Simulation summary

compound, symmetry, system, theory, remark, result, measured
Ag3 K1 O2, No. 164, -, PBEsol, -, orientationally averaged effective hole mass (harmonic average) 0.750 mₑ, -
ordered W0.5Mo0.5Te2, -, "two-dimensional structure, biaxial strain ε∥ = +2.4%", PBEsol, -, mean nearest-neighbour (NN) spacing 2.718 angstrom; distance between the outermost atomic planes 3.547 angstrom; minimum distance from W to its nearest neighbors 2.719 angstrom; longest W–X distance (X = first-shell neighbor) 2.722 angstrom, -
Ag2 Au1 Mg1, No. 225, -, r2SCAN, -, computed VBM–CBM gap 0.00 eV, -
Hg3 S2 Se1, No. 5, -, PBE+D3, -, lowest optical-branch frequency at the BZ center (negative for an imaginary mode) 30.33 1/cm, -
TaTiN2, P4/mmm, +1.6% biaxial strain in the (001) plane, revPBE, without LO-TO splitting, highest phonon wavenumber at q = 0 (without LO–TO splitting) 518 1/cm, -
Ga4 K4 S1 Se7, No. 156, under 2 GPa pressure, rev-vdW-DF2, -, atomic volume 27.6 Å3/atom, -
HgBrI, P-4m2, -, LDA, -, orientationally averaged effective hole mass (harmonic average) 0.455 mₑ, -
Ba2 Fe1 O6 Sn1, No. 123, -, PBEsol, -, net magnetic moment μ 0.36 μB per atom, -
Bi3 In4 P1, No. 38, -, LDA, doubtful, lattice constant a 4.376 angstrom; b lattice parameter 10.87 angstrom; longest P–X distance (X = first-shell neighbor) 2.963 angstrom, -
In2GaPSb2, I-4m2, -, PET-OMAD-S (machine-learned potential), -, lowest optical-branch frequency at the BZ center (negative for an imaginary mode) 45.65 1/cm, -
Cd1 Mn4 P4 S1, No. 139, -, MACE-MPA-0 (machine-learned potential), without LO-TO splitting, highest phonon wavenumber at q = 0 (without LO–TO splitting) 369 1/cm, -
Al2AsSb, P-4m2, -, PET-MAD-S 1.6 (machine-learned potential), -, VRH shear modulus G 33.06 GPa; Young's modulus (Voigt–Reuss–Hill average) 83.36 GPa; c11 106.7 GPa; c12 23.12 GPa; c13 43.39 GPa; c33 89.28 GPa, -
B-Ta2O5, -, -1.2% equibiaxial strain in (001), SevenNet-0 (machine-learned potential), -, atomic volume 12.3 Å3/atom, unstrained Ta2O5 (Pmmm): volume = 12.73 Å³/atom (diffraction)
Ag1 Ba1 Bi1, No. 194, -, WC, -, VRH shear modulus G 26.13 GPa; Young's modulus (Voigt–Reuss–Hill average) 64.86 GPa; c11 100.9 GPa; c12 39.09 GPa; c13 21.56 GPa; c33 45.92 GPa, -
Sb2S3, -, sheet, HSE06@PBE, -, computed VBM–CBM gap 1.76 eV, -
InGaPSb, P3m1, "+2% biaxial strain in the (0001) plane, other dimensions held", PBE, -, mean nearest-neighbour (NN) spacing 2.626 angstrom; minimum distance from Sb to its nearest neighbors 2.720 angstrom; longest Sb–X distance (X = first-shell neighbor) 2.792 angstrom, -
Al1 As6 Ga5, No. 156, -, HSE06@PBE, -, computed minimum vertical band gap 1.024 eV, -
Ag1 Au1, No. 221, -, PBE, doubtful, mean magnitude of the group velocity on the Fermi surface 11.35 10⁵ m/s, -
CdCl2, -, "sheet, +2% biaxial strain in its plane", HSE06, -, computed minimum vertical band gap 5.467 eV, -
Ga1 In1 O3, No. 167, -, PBE, -, formation enthalpy -1.53 eV atom⁻¹, -
Au1 O2, No. 63, +3% biaxial (001) strain at constant perpendicular cell length, LDA, -, computed VBM–CBM gap 0.00 eV, -
Ge1 Mg2 O6 Zr1, No. 146, -, PBE, doubtful, lowest optical-branch frequency at the BZ center (negative for an imaginary mode) 171.6 1/cm, -
In1 N7 Sc6, No. 71, -, PBE, -, computed VBM–CBM gap 0.39 eV, -
Al1 Au1 B7 Ir3, No. 6, -, PBE, -, density of states N(E) averaged over approximately EF ± 0.4 eV 0.259 states/eV per atom, -
InAlO3, I4/mcm, -, PBE, -, atomic volume 10.3 Å3/atom, -
Al1 Co1 Cu1, No. 47, -, PBE, -, net magnetic moment μ 0.45 μB per atom, -
Al1 O6 Sc2 Y1, No. 146, -, MACE-MPA-0 (machine-learned potential), without LO-TO splitting, highest phonon wavenumber at q = 0 (without LO–TO splitting) 649 1/cm, -
Mo1 Pt1 S2 Te2, No. 156, -, r2SCAN+rVV10, -, formation enthalpy -0.26 eV atom⁻¹, -
Ba2 Cu3 La1 O6, No. 123, -, PBEsol, -, computed VBM–CBM gap 0.00 eV, -
ordered W0.5Mo0.5N, No. 156, +2% equibiaxial strain in (0001), SevenNet-0 (machine-learned potential), -, atomic volume 10.6 Å3/atom, -
ordered Si0.125Ge0.875, No. 25, -, PBE, -, formation enthalpy 0.01 eV atom⁻¹, -
spinel-type Fe2AlO4, -, +1.5% biaxial (111) strain at constant perpendicular cell length, CHGNet 0.3.0 (machine-learned potential), -, "E(ε) − E(0) -0.026 meV atom⁻¹; average in-plane normal stress (+ tensile, − compressive) 3.837 GPa", -